DFT results

Crystal, Symmetry, Case, Functional, Remark, Result, observed
InB3P3Sb, R3m, -, r2SCAN+D4+SOC, -, E_f 0.09 eV atom⁻¹, -
tetragonal ScAuGaAl4, P4/mmm, -, revTPSS, -, E_f -0.31 eV atom⁻¹, -
orthorhombic InGaS3, Cmc21, uniaxial strain ∥ [100]: -1%, rVV10, without LO-TO splitting, ω_max(Γ) 360 cm-1, -
orthorhombic Mg6ZnO7, Immm, -, DFT (PBEsol), -, "lowest Γ-point phonon frequency excluding acoustic modes (imaginary reported as negative) 121.2 cm-1; orientationally averaged electronic relative permittivity ε_r,∞ 3.424; direction-averaged lattice contribution to the thermal conductivity at 300 K 19.16 W m⁻¹ K⁻¹; direction-averaged lattice contribution to the thermal conductivity at 300 K with every element isotopically pure 20.08 W m⁻¹ K⁻¹; n_avg (long-wavelength limit, mean over directions) 1.851", -
triclinic Hg4Zn4Se5S3, P1, -, PBEsol+U, doubtful: it includes the strain energy of another functional's geometry, "E_mix (ref. HgZnS2 and HgZnSe2, both Pna21) 1.674 meV per atom", -
tetragonal Mg4RhPd, P4/mmm, -, DFT (r2SCAN), -, volume 17.3 Å³ per atom, -
Sc3GeSe2, Immm, +3% uniaxial strain along [100], DFT-LDA, -, volume 19.6 Å³ per atom, -
tetragonal HgZnSn2Sb4, I-4, under 4.5 GPa pressure, PET-OMat-S (machine-learned potential), without LO-TO splitting, ω_max(Γ) 208 cm-1, -
monoclinic AlScIn2N4, Cm, -, DFT (PBEsol), -, polycrystalline transverse sound velocity 4.191 km s⁻¹; Debye temperature (elastic) 619.1 K, -
rhombohedral In3Ga2N4As, R3m, uniaxial strain ∥ [0001]: +1.5%, DFT (PBEsol), -, density of states N(E) averaged over approximately E_F ± 0.2 eV 0.037 states/eV per atom; strain energy 2.220 meV per atom; longitudinal stress in uniaxial tension (+) or compression (−) 3.002 GPa, -
rhombohedral CdZn2In2O6, R3m, "biaxial ε_∥ = +1.5%, (11-20) plane", SevenNet-0 (machine-learned potential), without LO-TO splitting, ω_max(Γ) 624 cm-1, -
triclinic CaAlGa3O7, P1, -, DFT (r2SCAN), -, "orientationally averaged electronic relative permittivity ε_r,∞ 3.018; n_avg (long-wavelength limit, mean over directions) 1.737", -
GaS, R-3m, -1.5% uniaxial strain along [0001], r2SCAN+D3(BJ), -, lowest Γ-point phonon frequency excluding acoustic modes (imaginary reported as negative) 81.30 cm-1; direction-averaged lattice contribution to the thermal conductivity at 300 K 22.98 W m⁻¹ K⁻¹; phonon thermal conductivity perpendicular to the c-axis at 300 K 32.61 W m⁻¹ K⁻¹; direction-averaged lattice contribution to the thermal conductivity at 300 K with every element isotopically pure 24.23 W m⁻¹ K⁻¹, "unstrained GaS (P63/mmc): thermal conductivity 10 W/(m K) (single crystal, in the basal plane, 295 K, steady-state heat flow)"
Sc2Ge, P4/nmm, -, DFT (PBEsol), -, E_f -0.73 eV atom⁻¹, -
YMg2SbO6, R3, on the lattice of YCd2SbO6, r2SCAN+D3(BJ), without LO-TO splitting, ω_max(Γ) 626 cm-1, -
orthorhombic SmNi2P2, Fmmm, "ε_biax = +3% in the (001) plane, all other strains zero", DFT (PBEsol), -, magnetic moment 0.00 μ_B/atom, -
hexagonal MoRu2Ni, P-6m2, under 4.5 GPa pressure, vdW-DF-cx, -, volume 13.2 Å³ per atom, -
monoclinic Sn5Si7, Cm, under 3 GPa pressure, DFT (r2SCAN), -, volume 26.1 Å³ per atom, -
monoclinic LuCo, P21/m, -, DFT-LDA, -, density of states N(E) averaged over approximately E_F ± 0.4 eV 1.089 states/eV per atom, -
monoclinic Rb2TlInTe2, Pm, -, DFT (PBEsol), -, polycrystalline transverse sound velocity 1.093 km s⁻¹; Debye temperature (elastic) 106.1 K, -
tetragonal Co2ZrGe2, I4/mmm, "biaxial ε_∥ = +1.6%, (110) plane", DFT (r2SCAN), without LO-TO splitting, ω_max(Γ) 328 cm-1, -
tetragonal Mo2WB2, P4/mbm, -, PET-MAD-S 1.6 (machine-learned potential), -, volume 11.5 Å³ per atom, -
triclinic CrGeF6, P-1, lattice parameters set to CuGeF6 values, DFT (PBEsol), -, nearest-neighbor distance averaged over all atoms 1.833 angstrom; average Cr-site bond length (4 nearest neighbors) 1.970 angstrom, -
tetragonal ScRhPt2, P4/mmm, -, TM, -, E_f -0.88 eV atom⁻¹, -